How well do first-principles methods describe K2MnO4 (Pnma)?

Formation energy. Calculations give -1.824 eV/atom with r²SCAN, -1.683 eV/atom with r2SCANh and -1.686 eV/atom with r2SCAN+U. Measurements give -1180 kJ/mol, or -1.747 eV/atom (formation enthalpy, orthorhombic).

Curie-Weiss temperature. Calculations give 5.3 K with r2SCAN+U. Measurements give -7 K.

Volume. Calculations give 16.34 Å³/atom with r2SCAN+U, 16.33 Å³/atom with r²SCAN and 16.26 Å³/atom with r2SCANh. Experiment gives 16.65 Å³/atom (diffraction).